{"compound": "Sn2NiPtZr2", "space_group": "R3m", "system": "uniaxial strain ∥ [1-100]: -3%", "method": "PET-MAD-S 1.6 (machine-learned potential)", "V/N [Å^3/atom]": 20.1}
{"compound": "Na3Ag2", "space_group": "P4/mmm", "system": "at 1 GPa", "method": "DFT-PBEsol", "V/N [Å^3/atom]": 22.8}
{"compound": "CdCuO2", "space_group": "P3m1", "method": "DFT-PBEsol", "density ρ [g/cc]": 6.424, "mean nearest-neighbor separation [Å]": 2.033, "cell parameter a [Å]": 3.544, "lattice constant c [Å]": 14.83, "average of the 4 shortest interatomic distances from the Cu site [Å]": 2.012}
{"compound": "ZnGeO2", "space_group": "P4/nmm", "method": "rVV10", "density ρ [g/cc]": 4.582, "mean nearest-neighbor separation [Å]": 2.082, "cell parameter a [Å]": 3.878, "lattice constant c [Å]": 8.193, "average of the 4 shortest interatomic distances from the Zn site [Å]": 2.012}
{"compound": "Ni9Fe2Mn", "space_group": "Cmmm", "system": "ε_biax = +1.6% in the (001) plane", "method": "DFT-PBEsol", "density of states within about 0.4 eV of the Fermi energy [states/eV per atom]": 0.834, "DOS spin polarization near EF [%]": -35.72, "largest local spin magnetic moment μ_spin [Bohr magnetons]": 3.260, "strain energy per atom [meV per atom]": 4.355, "average of the two in-plane principal stresses (tension taken as positive) [GPa]": 3.988}
{"compound": "CrLi8O6", "space_group": "R-3", "method": "DFT-PBEsol", "density ρ [g/cc]": 2.829, "mean nearest-neighbor separation [Å]": 1.903, "cell parameter a [Å]": 5.309, "lattice constant c [Å]": 14.69, "average of the 6 shortest interatomic distances from the Cr site [Å]": 1.961}
{"compound": "ReMoS4", "space_group": "Cm", "method": "r2SCAN+rVV10", "density of states within about 0.2 eV of the Fermi energy [states/eV per atom]": 0.442}
{"compound": "TiSiO4", "space_group": "F-43m", "system": "at 1.5 GPa", "method": "DFT-PBEsol", "V/N [Å^3/atom]": 20.3}
{"compound": "GaAlP2", "space_group": "R3m", "method": "DFT (LDA)", "heat of formation [eV per atom]": -0.34}
{"compound": "Sr2CuO3", "space_group": "Immm", "system": "+0.75% uniaxial strain along [010]", "experiment": "unstrained Sr2CuO3 (single-chain cuprate, Immm): band gap = 1.5 eV", "method": "DFT-PBE", "computed VBM–CBM gap [eV]": 0.00}
{"compound": "AuO2", "space_group": "Cmcm", "system": "+0.8% uniaxial strain along [100]", "method": "PBE+D3(BJ)", "computed VBM–CBM gap [eV]": 0.00}
{"compound": "TiO2-II", "space_group": "Pbcn", "system": "+1.5% biaxial strain in the (010) plane", "experiment": "unstrained TiO2 (P42/mnm): volume = 10.41 Å³/atom (diffraction)", "method": "DFT-PBE", "V/N [Å^3/atom]": 10.7}